With PBE, we obtain for Mn6RuPtN2 (space group P4/mmm) (+1% biaxial strain in the (110) plane) (remark: doubtful) a volume of 11.8 Å^3/atom. Calculations on WMoS2Se2 (space group Cm) (+0.8% uniaxial strain along [010]) with PBE+D3(BJ) yield a volume of 18.7 Å^3/atom. Calculations on TaWNbP3 (space group Cm, #8) with vdW-DF-cx yield a volume of 15.3 Å^3/atom. With LDA, we obtain for LiCl (space group P63mc) a volume of 19.1 Å^3/atom. When LiCl (Fm-3m) is measured, the volume is 17.00 Å³/atom (diffraction). Calculations on V3NbS4Se4 (space group P-6m2, #187) with PBE+D3(BJ) yield a volume of 18.5 Å^3/atom. Calculations on Pb2HfTiO6 (space group Pmm2) (+1.6% biaxial strain in the (001) plane) with PBE yield a volume of 14.1 Å^3/atom. With MACE-MPA-0 (machine-learned potential), we obtain for antifluorite potassium hexabromorhenate(IV) (remark: not the ground state) a volume of 34.2 Å^3/atom. Measurements on it find a volume of 31.65 Å³/atom (diffraction). With PBE, we obtain for Heusler MnPd2Sb (space group Fm-3m, #225) a volume of 16.9 Å^3/atom. In experiments on MnPd2Sb (Fm-3m), the volume is 16.57 Å³/atom (diffraction). Calculations on indium tantalate (InTaO4) (space group Cmmm, #65) (-1% biaxial strain parallel to (100)) with PET-MAD-S 1.6 (machine-learned potential) yield a volume of 12.1 Å^3/atom. In experiments on unstrained InTaO4 (P2/c), the volume is 11.98 Å³/atom (diffraction). With PBE, we obtain for fcc cobalt (+2.4% biaxial strain parallel to (001)) a volume of 11.2 Å^3/atom. In experiments on unstrained Co (Fm-3m), the volume is 11.13 Å³/atom (diffraction). Calculations on SnOHCl (space group Pmm2, #25) with MS2 yield a volume of 17.1 Å^3/atom. Calculations on TaSiC2 (space group P6_3mc, #186) with revPBE yield a volume of 12.6 Å^3/atom.